V8O15 (P-1): calculated and measured properties

Volume. Calculations give 9.93 Å³/atom with r²SCAN, 10.05 Å³/atom with r2SCAN+U, 10.59 Å³/atom with SevenNet-l3i5 (machine-learned potential) and 9.752 Å³/atom with PBEsol. In the lab it is 9.90 Å³/atom (diffraction).

Formation energy. Calculations give -2.483 eV/atom with r2SCAN+U and -2.656 eV/atom with r²SCAN. Experiment gives -5526.2 kJ/mol, or -2.4902 eV/atom (formation enthalpy, 298 K) and -5490 kJ/mol, or -2.474 eV/atom (formation enthalpy, powder, 298.15 K, combustion calorimetry).